Calculated properties

* tetragonal Au2Ge2Sr in I4/mmm: WC volume 22 Å^3/atom [experiment: volume 21.05 Å³/atom (diffraction)]
* triclinic Au4Br3FSe4 in P1: PBEsol (remark: without LO-TO splitting) top zone-centre optical mode 511 1/cm
* Cs2ZnCl4F in P4/mmm: r2SCAN (remark: doubtful: the cell and its end members may not have kept one structure) energy of mixing ΔE_mix (reference states: Cs2ZnF5 and Cs2ZnCl5, both in space group P4/mmm) 25.68 meV per atom
* orthorhombic CrHf2N3 in Immm, +0.75% biaxial strain in the (001) plane: PBEsol volume 11 Å^3/atom